Computed values

Within SG4, Cd2GeSiAs4 (I-4) (at 3 GPa) (remark: without LO-TO splitting) is found to have a top zone-centre optical mode of 399 1/cm.
PbO2 (C2/m, #12) (pressurized to 12 GPa) was studied in r2SCAN meta-GGA (remark: without LO-TO splitting), where its top zone-centre optical mode equals 592 1/cm. In the lab, PbO2 (P42/mnm) at ambient pressure shows a highest zone-centre phonon of 653 cm⁻¹ (Raman).
Within r²SCAN+D3(BJ), BiSb3S4Te2 (Cm, #8) (remark: without LO-TO splitting) is found to have a top zone-centre optical mode of 263 1/cm.
CsCl-type YZn (pressurized to 1 GPa) was studied in DFT (PBEsol) (remark: without LO-TO splitting), where its top zone-centre optical mode equals 150 1/cm.